DFT results

Q: What does r2SCAN meta-GGA give for monoclinic iridium boride Ir₂B₃ (space group C2/m, #12)?
A: The calculated electronic band gap is 0.00 eV.

Task: estimate the PW91 result for monoclinic ordered In₀.₅Al₀.₃₇₅Ga₀.₁₂₅P₀.₇₅As₀.₂₅ (space group Pm, #6) (remark: doubtful: it includes the strain energy of another functional's geometry).
Answer: E_mix (ref. In₂Ga₂P₃As and In₂Al₂P₃As, both R3m) 0.574 meV per atom

Task: estimate the DFT (PBE) result for triclinic ScAlBr₂Cl₄ (space group P1̄, #2).
Answer: average electron effective mass 1.18 m_0

Task: estimate the r2SCAN+rVV10 result for a sheet of 3R-tungsten disulfide (1 layer).
Answer: IP 5.96 eV
Experimentally, WS2 (R3m) has an ionisation energy of 5.74 eV (film, 1 layer).